Calculated properties

At the GGA-PBEsol level, a (100) slab of CoPtPdNi (I-4m2, no. 119) (film thickness 7.5 Å) shows a mean distance to the closest neighbouring atom of 2.529 Å, a film thickness measured between the outermost atomic centers of 5.790 Å and a shortest interatomic distance d_min of 2.498 Å.

At the LDA level, a (100) slab of Mg2Cd3Se2Te3 (Imm2, no. 44) (film thickness 4.5 Å) shows a theoretical E_gap of 2.09 eV.

According to r2SCAN-L, the neutral point defect V_C (site 1 of 2) in TaNb2CN2 (P3m1, no. 156) (48 atoms per supercell, pure elements as reference) (remark: doubtful: it includes the strain energy of another functional's geometry) has an E_f of 1.69 eV.

At the r²SCAN level, the point defect Co_Ni in La2Ni2Ga (P4/mbm, no. 127) (1 of 12 replaced) shows a unit cell dimension a of 7.348 Å, a lattice parameter c of 3.908 Å, a mean dopant–neighbour distance over the 9 closest atoms of 2.849 Å and a ΔV_atom/V_atom of -0.135 %.

According to r2SCAN+SOC, the neutral point defect Pt_i in Ba6PtAu2Zn (R3, no. 146) (cell size N_atoms = 30) has a near-Fermi-level density of states (DOS, window half-width ≈ 0.4 eV) of 0.723 states/eV per atom.

At the r2SCAN+D3(BJ) level, the neutral point defect V_Pt (next to 4 Mg and 5 Sc) in MgSc3Pt2 (Pmc21, no. 26) (24 atoms per supercell, pure elements as reference) shows an E_f of 3.43 eV.

At the HSE06 level, the neutral point defect Se_Ag in Ag3VSe4 (P-43m, no. 215) (32 atoms per supercell, pure elements as reference) (remark: doubtful: it includes the strain energy of another functional's geometry) shows an E_f of 1.75 eV.

According to r²SCAN, a (010) slab of Pb2Cd2SnSe5 (R-3m, no. 166) (film thickness 8.4 Å) has an E_surf of 0.27 J/m².

According to HSE06, a neutral Ag interstitial in Ba2AgZn4Al3 (P-4m2) (40-atom cell, from the pure elements) (remark: doubtful: it includes the strain energy of another functional's geometry) has an E_f of 1.05 eV.

At the HSE06 level, Cd4HgS3Se2 (Imm2, no. 44) shows a theoretical minimum vertical band gap of 1.417 eV.

According to optPBE-vdW, silver(I) dicyanamide (Pnma, no. 62) has a theoretical width of the largest electronic gap close to E_F of 3.418 eV and a theoretical E_LUMO − E_HOMO of 3.418 eV.

At the r2SCAN+rVV10 level, CrPd14Te (P4/mmm, no. 123) shows a near-Fermi-level density of states (DOS, window half-width ≈ 0.4 eV) of 1.158 states/eV per atom, a spin polarisation of the electronic states near the Fermi level of 21.07 % and a maximum site-projected spin moment of 3.475 μB.

According to GGA-PBEsol, Mn4PSbAs2 (Cm, no. 8) has a density of 7.792 g/cc, a mean distance to the closest neighbouring atom of 2.335 Å, a unit cell dimension a of 10.91 Å, a lattice constant b of 6.743 Å, a lattice parameter c of 8.146 Å and a β angle of the conventional unit cell of 132.0 °.

According to HISS, a (110) slab of KLiZnO2 (C2/m, no. 12) (film thickness 9.4 Å) has an electron affinity χ of 1.26 eV.

At the r²SCAN level, the point defect Ca_Sn in cadmium tin diphosphide chalcopyrite (1 of 10 replaced) (remark: doubtful: the moment doesn't fit the electron count, so bands are partly filled on this k-mesh) shows a total magnetization of the cell of 1.186 μB and a maximum site-projected spin moment of 0.097 μB.

At the HSE06 level, copper germanium sulphide (Fdd2, no. 43) shows a theoretical width of the largest electronic gap close to E_F of 1.121 eV and a theoretical E_LUMO − E_HOMO of 1.121 eV. In experiments on Cu2GeS3 (Cc), the band gap is 1.65 eV (powder, 295 K, quantum-efficiency edge).

According to PET-OMat-S (machine-learned potential), a neutral Hg vacancy in Na2HgBr4 (Cmmm) (28-atom cell, from the pure elements) has an E_f of 3.06 eV.

At the HSE06 level, the point defect Sc_Nb in Hf2NbC3 (P-3m1, no. 164) (1 of 4 replaced) shows a substitution energy of -0.24 eV.

At the HSE06 level, Hf6NiSe2 (P-62m, no. 189) (remark: doubtful: it includes the strain energy of another functional's geometry) shows a formation energy per atom of -0.65 eV/atom.

According to r2SCAN+SOC, the point defect Nb_Ta (next to 13 Ta and 1 Te) in a sheet of Ta5Te2 (1 of 20 replaced) has an E_vac − E_F of 3.79 eV.

According to PBEsol+DMFT, MoVSe2Te2 (P3m1, no. 156) has a maximum long-time d-shell magnetic moment in the paramagnetic phase of 0.708 μB and a maximum short-time (τ = 0) d-shell moment of 1.958 μB.

At the GGA-PBEsol level, the point defect As_S (next to 2 Mo and 1 W) in a sheet of WMoS2Se2 (1 of 12 replaced) (remark: doubtful) shows an E_vac − E_F of 5.18 eV.

At the r²SCAN level, LaY4Al2 (R-3m, no. 166) shows a unit cell dimension a of 5.396 Å, a lattice parameter c of 23.69 Å, a density of 4.573 g/cc, a mean distance to the closest neighbouring atom of 3.101 Å and a shortest interatomic distance d_min of 2.983 Å.

At the vdW-DF3-opt1 level, the neutral point defect Al_P (site 1 of 5) in In4Al2NP5 (Pm, no. 6) (24 atoms per supercell, pure elements as reference) (remark: doubtful: it includes the strain energy of another functional's geometry) shows an E_f of 3.12 eV.

At the vdW-DF2 level, the neutral point defect V_Sn in Ca2ZnSn (P4/mmm, no. 123) (32 atoms per supercell, pure elements as reference) (remark: doubtful: it includes the strain energy of another functional's geometry) shows an E_f of 1.22 eV.

At the GGA-PBEsol level, the neutral point defect V_Zn (site 5 of 6) in Zn6Se5Te (Cm, no. 8) (36 atoms per supercell, pure elements as reference) shows an E_f of 2.87 eV.

According to LDA, the neutral point defect O_i in ScGa4Al3N8 (Cm, no. 8) (32 atoms per supercell, pure elements as reference) (remark: doubtful: it includes the strain energy of another functional's geometry) has an E_f of -0.26 eV.

At the HSE06 level, a (010) slab of LaRu2AlO6 (Pmn21, no. 31) (film thickness 11.1 Å) (remark: doubtful) shows an electron affinity χ of 3.45 eV.

At the HSE06 level, a (001) slab of HfTa5W6 (Immm, no. 71) (film thickness 13.7 Å) shows a near-Fermi-level density of states (DOS, window half-width ≈ 0.2 eV) of 0.765 states/eV per atom.

According to r2SCAN+D3(BJ), the neutral point defect Hf_i in Hf2TaS5Te (P3m1, no. 156) (36 atoms per supercell, pure elements as reference) has an E_f of -1.71 eV.

According to rev-vdW-DF2, a 2D slab of Hf2ZrSe6 (C2/m, no. 12) (2L) has a harmonic mean of the directional hole effective masses of 0.176 m_0.

At the PET-OMAD-S (machine-learned potential) level, GaAl3AsP2Bi (Cm, no. 8) shows a v_t (polycrystal) of 2.679 km s⁻¹ and a Θ_D (elastic) of 310.8 K.